Computed values

formula	symmetry	system	functional	remark	result	measured
C₂H₆N₄Se₂	P2₁/c, no. 14	under 1.5 GPa pressure	PET-MAD-S 1.6+D3(BJ) (machine-learned potential)	-	volume 10 A^3/atom	-
DyGaH₄F₂	I4/mmm, no. 139	-	GGA-PBEsol	-	total magnetic moment per atom 0.6 Bohr magnetons per atom	-
Nb₄O₅	P4₂/nmc, no. 137	(100) biaxial strain, ε = -1.2%	GGA-PBEsol	-	volume 11 A^3/atom	unstrained Nb4O5 (P42/nmc): volume = 11.83 Å³/atom (diffraction)
Ba₃ZnAlSn₂	Imm2, no. 44	-	r²SCAN	-	Debye temperature from elastic constants 195.6 K	-
LaCaPS	R3̄m, no. 166	-	GGA-PBEsol	-	lowest ω_opt(Γ) (< 0 if imaginary) 68.20 cm^-1	-
ordered Sn₀.₅Si₀.₅O₂	P312, no. 149	(0001) biaxial strain, ε = +1.5%	SCAN+rVV10	-	electron effective mass m* 0.62 m_e	-
Ba₂La₂CuAgO₈	Amm2, no. 38	-	MACE-MPA-0 (machine-learned potential)	-	volume 15 A^3/atom	-
Cs₂UO₂Br₄ (dicesium uranyl tetrabromide)	C2/m, no. 12	-	r²SCAN	doubtful	mh* (harmonic average over directions) 2.356 m_e	-
C₇H₅Cl₂NO₂	P1̄, no. 2	-	rVV10	-	bulk modulus K 14 GPa	-
ZrMo₂SnTe₈	P2/m, no. 10	under 4 GPa pressure	r²SCAN+rVV10	-	a-axis length 6.637 Å; b 3.708 Å; c 12.73 Å; calculated density 7.543 g/cm3; ⟨dNN⟩ 2.796 Å; mean distance d_avg of the 3 nearest atoms from the Te site 2.811 Å	-
C3H5ClN2S	P21/c	-	rVV10	-	modulus of rigidity (Hill average) 3.71 GPa; Young's modulus (Voigt–Reuss–Hill average) 10.34 GPa; Poisson's ratio (Voigt–Reuss–Hill average) 0.393	-
As₂O₃ (arsenious oxide)	P4̄2₁c, no. 114	-	GGA-PBEsol	-	volume 16 A^3/atom	As2O3 (P21/c): volume = 15.41 Å³/atom (diffraction)